DFT results

When AgCo3InBi [P-6m2] is calculated with PET-OMat-S (machine-learned potential), the formation energy from the elements is 0.48 eV per atom.
When rhombohedral perovskite CsGeI3 is calculated with PBEsol, the volume per atom is 39.9 Å^3/atom. Experiment gives CsGeI3 (R3m) a volume of 42.79 Å³/atom (293 K, diffraction).
When NY [P63/mmc] (starting from the NiAs-type structure) is calculated with r²SCAN, the calculated energy gap is 0.68 eV. In the lab, NY (Fm-3m) shows a band gap of 1.5 eV.
We ran PBE+D3 on Ga2B3N4Sb [R3m] (remark: doubtful: it includes the strain energy of another functional's geometry) and found that its formation energy from the elements is -0.41 eV per atom.